Simulation summary

Q: What does DFT (r2SCAN) give for rock salt tin(II) telluride [Fm-3m] (+1% uniaxial strain along [111])?
A: The volume is 33 Å³/atom.
As measured, unstrained SnTe (Fm-3m) has a volume of 31.45 Å³/atom (diffraction).

Task: estimate the hybrid DFT (HSE06) result for Bi2Te3O10 [C2/c] (remark: doubtful: it includes the strain energy of another functional's geometry).
Answer: E_f -1.0 eV atom⁻¹

Task: estimate the DFT (r2SCAN) result for InGa2AlAs4 [I-4].
Answer: volume 24 Å³/atom

Task: estimate the DFT (PBEsol) result for Ir3NiCu2 [P4mm] (on the lattice of Co3NiCu2).
Answer: mean density of states in a window of roughly ±0.2 eV centred on EF 0.719 states/eV per atom

Task: estimate the hybrid DFT (HSE06) result for N-niobium(V) oxide (+1% biaxial strain in the (001) plane).
Answer: CBM effective mass 0.70 m_e
When unstrained Nb2O5 (phase not stated) is measured, the electron mass is 3 m_e (density-of-states).

Q: What does DFT (LDA) give for Ti2V6C4AsP3 [Cm]?
A: The mean density of states in a window of roughly ±0.4 eV centred on EF is 0.416 states/eV per atom.

Q: What does EAM (force field) give for TiTa7 [P4/mmm]?
A: The volume is 18 Å³/atom.

Task: estimate the DFT (LDA) result for TlNbOBr4 [C2] (-0.8% biaxial strain in the (010) plane).
Answer: CBM effective mass 0.76 m_e

Task: estimate the PET-OMat-S (machine-learned potential) result for ZrCo2Sb [P6_3/mmc].
Answer: shear modulus (VRH average) 64.20 GPa, E_Hill 169.6 GPa, single-crystal elastic constant C11 262.8 GPa, single-crystal elastic constant C12 130.7 GPa, single-crystal elastic constant C13 110.7 GPa and single-crystal elastic constant C33 206.7 GPa

Q: What does DFT (PBEsol) give for RhAlCu2 [Pmm2]?
A: The mean density of states in a window of roughly ±0.2 eV centred on EF is 0.413 states/eV per atom, the shear modulus (VRH average) is 74.97 GPa, the E_Hill is 196.6 GPa, the Poisson's ratio νH in the Hill approximation is 0.311, the polycrystalline longitudinal elastic wave velocity vl is 5.708 km/s and the transverse acoustic velocity vT in polycrystalline form is 2.988 km/s.

Q: What does GFN1-xTB (tight binding) give for 3R-niobium disulphide (at 4 GPa)?
A: The mean density of states in a window of roughly ±0.2 eV centred on EF is 1.296 states/eV per atom and the average Fermi velocity is 1.337 10⁵ m/s.

Task: estimate the PBEsol+SOC result for LaOsSbO6 [P312].
Answer: largest atomic spin magnetic moment 1.303 μ_B and largest absolute orbital contribution to an atom's magnetic moment 0.017 μ_B